NiWO4(001) surface [P2/c], 4.9-Å-thick slab
functional: LDA
remark: doubtful
work function Φ: 6.0 eV

rock-salt ZnO [Fm-3m]
functional: GGA-PBE
B0: 166 GPa
observed: bulk modulus 194 GPa (powder, 300 K, high-pressure X-ray diffraction)

Sc3TaO7 [C2221]
functional: r²SCAN
cell parameter a: 7.240 Å
unit-cell parameter b: 10.04 Å
c lattice constant: 7.098 Å
ρ: 5.508 g/cc
average nearest-neighbor distance: 2.022 Å
mean interatomic distance between tantalum and its 6 nearest neighbouring atoms: 1.960 Å

4H-SnS2 [P63mc], isolated sheet, 2 ML
functional: HSEsol
calculated VBM–CBM gap: 2.2 eV
observed: bulk SnS2 (4-layer polytype, P63mc): band gap 2.22 eV (optical absorption)

WZ InP(10-10) surface, 14.2-Å-thick slab
functional: HSE06@PBE
ionization potential: 5.5 eV
observed: InP (F-43m): ionisation energy 5.85 eV

2H-AlP(10-10) surface, 10.1-Å-thick slab
functional: r²SCAN
remark: doubtful: it includes the strain energy of another functional's geometry
γ_surf: 0.9 J/m2

galena (PbS), (001) surface plane, 17.7-Å-thick slab
functional: GGA-PBE
γ_surf: 0.2 J/m2

TaSTe(001) surface [I-4m2], 10.4-Å-thick slab
functional: vdW-DF2
remark: doubtful: it includes the strain energy of another functional's geometry
γ_surf: 0.2 J/m2

Mo2V2SeTe7 [P3m1], point defect Fe(Mo) (site 1 of 2), 16.7% Fe doping
functional: HSE
total spin moment per cell: 8.185 μ_B
maximum spin magnetic moment on a single atom: 3.032 μ_B

MgMnN2(110) surface [I-42d], 8.0-Å-thick slab
functional: MACE-MPA-0 (machine-learned potential)
γ_surf: 1.1 J/m2

ZnHgSTe [Pmm2], point defect As(Te), 1 out of 8
functional: LDA
ΔE_sub: 0.8 eV

B1 CdS, point defect P(S), 1 out of 16
functional: GGA-PBEsol
ΔE_sub: 2.1 eV

HfO2(100) surface [C2/m], 6.3-Å-thick slab
functional: r²SCAN
ionization potential: 5.9 eV

In2Bi(11-20) surface [P-6m2], 5.4-Å-thick slab
functional: GGA-PBEsol
γ_surf: 0.3 J/m2

MgS, slab cut parallel to the (001) plane, thickness ≈ 10 Å
functional: r²SCAN
ionization potential: 5.8 eV

HfSeTe [P3m1]
functional: rSCAN
remark: doubtful: it includes the strain energy of another functional's geometry
formation energy from the elements: -1.2 eV per atom

AgCuIn4 [I422], point defect Cu(In)×, 24 atoms per supercell
functional: GGA-PBEsol
density of electronic states g(E) within roughly 0.4 eV on either side of the Fermi level: 0.396 states/eV per atom

ordered Hf0.5Ti0.5O2(001) surface [P2/c], 5.1-Å-thick slab
functional: GGA-PBE
electron affinity (EA): 3.2 eV

Ti2N2O(010) surface [Cmc21], 9.1-Å-thick slab
functional: GGA-PBE
γ_surf: 1.3 J/m2

Al2TeSe [R3m], sheet, 4 layers
functional: HSE
remark: doubtful
ionization potential: 5.7 eV

MnP-type WP [Pnma]
functional: r²SCAN
remark: doubtful: it includes the strain energy of another functional's geometry
formation energy from the elements: -0.4 eV per atom

Mn2Fe3Co3 [R-3m]
functional: PET-OMat-S (machine-learned potential)
Debye temperature ΘD from the average sound velocity: 473.6 K

Li2CdSnGe2(11-20) surface [R3m], 4.5-Å-thick slab
functional: GGA-PBEsol
average nearest-neighbor distance: 2.659 Å
film thickness measured between the outermost atomic centers: 2.811 Å
shortest interatomic distance d_min: 2.604 Å

BaPtSi3(100) surface [I4mm], 8.8-Å-thick slab
functional: GGA-PBEsol
γ_surf: 1.0 J/m2

Na2PdAs2(100) surface [Cmcm], 12.0-Å-thick slab
functional: GGA-PBEsol
remark: doubtful: it includes the strain energy of another functional's geometry
γ_surf: 0.4 J/m2

HfZr2N3 [P-3m1], (10-10) surface, 11.1 Å film
functional: GGA-PBEsol
work function Φ: 3.8 eV

AlB2P3 [Cmc21], (110) surface, 10.3 Å film
functional: GGA-PBE
calculated direct band gap: 1.604 eV

TiNiSi4(101) surface [P4/mmm], 12.6-Å-thick slab
functional: r²SCAN
density of electronic states g(E) within roughly 0.2 eV on either side of the Fermi level: 0.444 states/eV per atom

Nb2AsP [Cm]
functional: GGA-PBEsol
density of electronic states g(E) within roughly 0.4 eV on either side of the Fermi level: 0.279 states/eV per atom

NiCu2(100) surface [Immm], 5.0-Å-thick slab
functional: r²SCAN
remark: doubtful
density of electronic states g(E) within roughly 0.2 eV on either side of the Fermi level: 0.704 states/eV per atom

CuAlTe2 [R-3m], Pb substituting for Cu, 1 in 7
functional: GGA-PBEsol
cell parameter a: 4.002 Å
c lattice constant: 19.54 Å
mean dopant-site bond length (CN = 6): 3.015 Å
relative change in volume per atom: 4.191 %

Si8C7Ge [Pm], point defect P(Si) (site 8 of 8), 6.25% P doping
functional: GGA-PBE
density of electronic states g(E) within roughly 0.4 eV on either side of the Fermi level: 0.135 states/eV per atom